DFT results

CrTiHfN3 [Imm2, orthorhombic], (001) in-plane biaxial strain of +1%; LDA; magnetic moment per atom 0.31 μB/atom
nickeline (nickel monoarsenide) [P63/mmc, hexagonal]; r2SCAN+rVV10; electronic density of states near the Fermi level (within about 0.2 eV) 0.473 states/eV per atom; mean Fermi speed 6.383 10⁵ m/s
Mg2BiCl [R3m, rhombohedral]; r²SCAN; calculated lowest direct bandgap 0.669 eV
Si6Ge5C [Cm, monoclinic], shear strain of +3.6% between the [001] and [010] directions; r²SCAN; E(ε) − E(0) 6.002 meV atom⁻¹; shearing stress 2.811 GPa
ordered Mg0.8Zn0.2O [R-3m, rhombohedral], ε_[0001] = -1%, uniaxial; SevenNet-0 (machine-learned potential); V/N 9.7 A^3/atom
CoCuAl2 [P4/mmm, tetragonal], 4 GPa; PBE; length of lattice vector a 2.871 Å; unit cell dimension c 5.906 Å; volumetric mass density 6.019 g/cc; mean nearest-neighbor separation 2.485 Å; shortest Co nearest-neighbour distance 2.458 Å; maximum distance from Co to its first-shell neighbors 2.458 Å
AgAlSSe [R3m, rhombohedral]; PBEsol; V/N 22.9 A^3/atom
ordered Al0.25In0.75P [P-43m, cubic], ε_[110] = +1%, uniaxial; optB88-vdW; reciprocal of the direction-averaged inverse hole effective mass 0.224 m0
Ca3BaO [Pm-3m, cubic]; PBEsol; formation enthalpy -0.81 eV atom⁻¹
TiAl2 [Immm, orthorhombic], at the lattice parameters of NiAl2; PBE; electronic density of states near the Fermi level (within about 0.2 eV) 1.359 states/eV per atom; mean Fermi speed 2.514 10⁵ m/s
K2TaNbO6 [P4/mmm, tetragonal], 8 GPa; PBEsol (remark: doubtful); electron band mass 0.39 m0
MgLaAlO4 [I4mm]; SevenNet-0 (machine-learned potential) (remark: without LO-TO splitting); ω_max(Γ) 814 cm⁻¹
1T-titanium disulphide; rev-vdW-DF2; length of lattice vector a 3.386 Å; unit cell dimension c 5.652 Å; volumetric mass density 3.314 g/cc; mean nearest-neighbor separation 2.420 Å; vs observed: a = 3.405 Å (CdI2 type), density = 3.22 g/cm³ (approximate)
Bi5AsSe3Te3 [P3m1, trigonal]; r2SCAN+rVV10; B_0 36 GPa
Ir2B3C [Pmn21]; PET-OMat-S (machine-learned potential); V/N 10.5 A^3/atom
AgInV2O6 [P4/mmm, tetragonal]; PBEsol; length of lattice vector a 3.758 Å; unit cell dimension c 7.554 Å; volumetric mass density 6.547 g/cc; mean nearest-neighbor separation 2.027 Å; shortest V nearest-neighbour distance 1.841 Å; maximum distance from V to its first-shell neighbors 1.936 Å
InWAs3 [R-3c, rhombohedral]; PBEsol; volumetric mass density 8.175 g/cc; mean nearest-neighbor separation 2.535 Å; length of lattice vector a 6.929 Å; unit cell dimension c 15.34 Å; average nearest-neighbor distance at the 11-coordinate In site 3.252 Å
cubic perovskite SrNbO3 [Pm-3m, cubic]; PBE; volumetric mass density 5.688 g/cc; mean nearest-neighbor separation 2.196 Å; length of lattice vector a 4.056 Å; average nearest-neighbor distance at the 6-coordinate Nb site 2.028 Å; vs observed: a = 4.02 Å (cubic perovskite)
InAgO [Cmme, orthorhombic]; PBEsol; electronic density of states near the Fermi level (within about 0.4 eV) 0.127 states/eV per atom
NaBiH6 [R-3, rhombohedral], (0001) in-plane biaxial strain of -1.5%; PBE (remark: doubtful); length of lattice vector a 5.008 Å
Ni3AlB6O15 [R3, rhombohedral]; PBE+U; largest local spin magnetic moment μ_spin 1.470 μ_B
WReO6, two-dimensional (2D) nanosheet, biaxial in-plane strain ε = +1.2%; PBE; mean nearest-neighbor separation 1.817 Å; z_max − z_min of the atomic positions 6.294 Å; shortest W nearest-neighbour distance 1.692 Å; maximum distance from W to its first-shell neighbors 1.988 Å
Ga5P2As2Sb [Imm2]; PET-MAD-S 1.6 (machine-learned potential); Hill shear modulus 41.79 GPa; modulus of elasticity (Hill average) 103.3 GPa; Poisson's ratio (Hill) 0.236; hardness (Vickers, empirical estimate) 6.311 GPa; polycrystalline longitudinal sound velocity 4.939 km s⁻¹; transverse acoustic velocity v_T in polycrystalline form 2.903 km s⁻¹
GeScGaSe4 [I-4m2]; PBEsol; electronic density of states near the Fermi level (within about 0.2 eV) 0.282 states/eV per atom
ordered Ge0.75Sn0.25I2 [P3m1, trigonal]; LDA (remark: doubtful: it includes the strain energy of another functional's geometry); formation enthalpy -0.70 eV atom⁻¹
MnFe6Ni [P4/mmm, tetragonal]; PBEsol; magnetic moment per atom 1.95 μB/atom
GeSi2O6 [C2]; rSCAN; calculated lowest direct bandgap 5.523 eV
alpha-stannous selenide, [010] axis strained by +2.25%, remaining dimensions unchanged; rev-vdW-DF2; electron band mass 0.17 m0
ordered Ge1.5Si1.5N4 [Pm, monoclinic]; PET-MAD-S 1.6+D3(BJ) (machine-learned potential); V/N 11.2 A^3/atom
Y4CdAs4S [R3m, rhombohedral], ε_[0001] = +2%, uniaxial; PBE; mean transverse normal strain -0.817 %
antifluorite dilithium telluride [Fm-3m, cubic], ε_[001] = -1.5%, uniaxial; GW (G₀W₀@PBE); calculated lowest direct bandgap 4.680 eV
YTaO4 (yttrium orthotantalate) [P-4m2, tetragonal]; PBEsol (remark: without LO-TO splitting); ω_max(Γ) 664 cm⁻¹; vs observed: YTaO4 (M fergusonite (monoclinic)): highest zone-centre phonon = 825 cm⁻¹ (Raman-active modes only, Raman spectroscopy)